A Rh-on-Na antisite in sodium rhodium zirconium oxide NaRhZrO4 (No. 74) (in the growth environment that most promotes this defect) was studied in r2SCAN with HSE06 band edges (remark: further charges may be stable), where its formation energy with Fermi level at valence band top (charge +1) equals 0.51 eV, its formation energy with Fermi level at valence band top (charge 0) equals 2.10 eV, its formation energy with Fermi level at valence band top (charge -1) equals 4.08 eV, its formation energy with Fermi level at valence band top (charge -2) equals 6.26 eV, its formation energy with Fermi level at valence band top (charge -3) equals 8.89 eV and its formation energy with Fermi level at valence band top (charge -4) equals 11.38 eV.

Within DFT (r2SCAN), the (011) surface of Ru7IrO16 (Immm) (ending in half a plane of RuO2 over O, Ru, O, RuO2, O, Ru, O and IrO2) is found to have an outer atoms move out from slab middle (O) of 0.27 Å and an outer atoms move out from slab middle (Ru) of -0.22 Å.

A substitutional Mg impurity at the Dy site in cubic Dy2O3 (under growth conditions most conducive to the defect, on the 8a site at (0, 0, 0)) was studied in r2SCAN with HSE06 band edges (remark: further charges may be stable), where its formation energy with Fermi level in mid gap equals 0.70 eV.

Experiment gives SiS2 (I-42d) a volume of 21.34 Å³/atom (diffraction). tetragonal SiS2 (No. 122) was studied in DFT (r2SCAN), where its volume equals 22.4 Å³/atom.

Interstitial H in AsP (C2/m) (in the growth that favours it most) was studied in r2SCAN+rVV10 with HSE06 band edges, where its formation energy with Fermi level at valence band top (charge -1) equals 1.54 eV.

the calcium mercury iodide CaHgI4 (No. 10) was studied in r2SCAN+rVV10, where its volume equals 38.2 Å³/atom.

Within r2SCAN with HSE06 band edges, a substitutional Co impurity at the Sc site in yttrium scandium oxide YScO3 (No. 185) is found to have a unpaired electrons (charge +2) of 4, a unpaired electrons (charge +1) of 3, a unpaired electrons (charge -1) of 3 and a unpaired electrons (charge -2) of 2.

Within r2SCAN+rVV10 with HSE06 band edges, a substitutional Sn impurity at the Sb site in SrSbS2F (No. 2) (2i, frac. coords. 0.27 0.6 0.63, growth conditions minimizing the defect's E_form) is found to have a formation energy with Fermi level at valence band top (charge +1) of -0.08 eV, a formation energy with Fermi level at valence band top (charge 0) of 0.69 eV and a formation energy with Fermi level at valence band top (charge -1) of 1.86 eV.